First-principles data

Al$_2$AsP (P3m1), on the lattice of Ga2PAs; r²SCAN+D3(BJ); hole effective mass (harmonic mean over directions) 0.364 m_0
MnO$_4$Se (Cmcm); r2SCAN meta-GGA (remark: not the ground state; doubtful: it includes the strain energy of another functional's geometry); heat of formation -1.2 eV/atom
AlInPSb (P3m1); r2SCAN meta-GGA; heat of formation -0.4 eV/atom
Cs$_2$I$_6$MnNi (P$\bar{3}$m1), -3.6% uniaxial strain along [1-100], other dimensions held; DFT (PBE); average nearest-neighbor distance ⟨d$_{NN}$⟩ 3.039 Å; shortest Mn nearest-neighbour distance 2.860 Å; longest center-to-vertex distance in the Mn coordination polyhedron 2.880 Å
Si$_8$Ti$_2$VZr (Pmm2); MACE-MPA-0 (machine-learned potential); bulk modulus B$_0$ 132 GPa
rutile F$_2$Ni, -0.8% biaxial strain in the (001) plane; r2SCAN meta-GGA; maximum site-projected spin moment 1.738 Bohr magnetons; total energy per atom referenced to zero strain 1.090 meV atom⁻¹; mean in-plane stress σ$_∥$ (positive = tensile) -1.536 GPa; vs experimental value: unstrained F2Ni (rutile, P42/mnm): ordered moment = 2 μB (for Ni)
wurtzite SiGe (P63mc), -1.2% biaxial strain in the (11-20) plane; PBE0 (remark: doubtful: the step to a band edge, which was taken from another method's bands, may not hold here); calculated band gap 1.4 eV; vs experimental value: Si0.5Ge0.5 (alloy, amorphous): optical gap = 1.45 eV (film, hydrogenated a-Si,Ge:H, about 50 at.% Ge, glow discharge, Tauc plot)
NbO$_5$V (Cm), -3.6% biaxial strain in the (001) plane, other dimensions held; DFT (PBE); electron effective mass m* 1.36 m_0
AuGa (Pnma); DFT (PBEsol); volume 17 Å³/atom; vs experimental value: volume = 17.14 Å³/atom (diffraction)
SSeSn (P2/m), +1% uniaxial strain along [001]; B3PW91; calculated band gap 1.7 eV; vs experimental value: SSeSn (alloy, P-3m1): band gap = 1.59 eV (nanostructure, diffuse reflectance)
Cl$_6$LiNb (R$\bar{3}$), -0.8% uniaxial strain along [0001]; vdW-DF; electron effective mass m* 1.84 m_0
Cl$_4$Zr (P2/c); MACE-MPA-0+D3(BJ) (machine-learned potential); volume 28 Å³/atom; vs experimental value: volume = 27.82 Å³/atom (diffraction)
NbSSe, sheet, -1.5% uniaxial strain in its plane, at right angles to a shortest lattice vector; RPBE+SOC; density of electronic states g(E) within roughly 0.2 eV on either side of the Fermi level 0.912 states/eV per atom
ZrN (P63/mmc); DFT (PBE) (remark: without LO-TO splitting); highest Γ-point phonon frequency 619 cm⁻¹
vacancy-ordered double perovskite Br$_6$K$_2$Pt, at 2 GPa; r2SCAN meta-GGA (remark: doubtful); hole effective mass (harmonic mean over directions) 0.937 m_0
NbS$_4$W (P$\bar{6}$m2), -1% uniaxial strain along [11-20]; GFN1-xTB (tight binding); volume 17 Å³/atom
LiNaO$_6$Ta$_2$ (Fm$\bar{3}$m); HSE06@PBE; calculated E$_g$^dir 4.124 eV
AlCo$_2$Sm$_6$ (Immm); DFT (PBE); volume 26 Å³/atom
PrNa₂Te₂F (Cmmm); DFT (PBE); density of electronic states g(E) within roughly 0.2 eV on either side of the Fermi level 1.028 states/eV per atom; spin polarization near E$_F$ 95.61 %; maximum site-projected spin moment 2.014 Bohr magnetons
O$_6$SnSr$_2$Ti (P4/mmm); rVV10; mass per unit volume 5.542 g/cm^3; average nearest-neighbor distance ⟨d$_{NN}$⟩ 2.149 Å; length of lattice vector a 4.039 Å; lattice parameter c 8.040 Å; mean Sr-site bond distance (CN = 8) 2.825 Å
B2 CuPd (Pm-3m), -1% biaxial strain in the (001) plane; revPBE; average band velocity magnitude at E$_F$ 3.710 10⁵ m/s; total energy per atom referenced to zero strain 0.923 meV atom⁻¹
AgCu2Al (F-43m), at 1.5 GPa; DFT (PBE); length of lattice vector a 6.059 Å; mass per unit volume 7.823 g/cm^3; average nearest-neighbor distance ⟨d$_{NN}$⟩ 2.624 Å; shortest Al nearest-neighbour distance 2.624 Å; longest center-to-vertex distance in the Al coordination polyhedron 2.624 Å; ΔV/V$_0$ -1.313 %
Sn2SSe, sheet, +2.4% uniaxial strain along a shortest lattice vector; HSE06@PBE; valence band maximum below the vacuum level 4.5 eV
L10 PdPt; SevenNet-0 (machine-learned potential); wavenumber of the lowest-lying optical phonon at the Brillouin zone centre (negative if imaginary) 77.61 cm⁻¹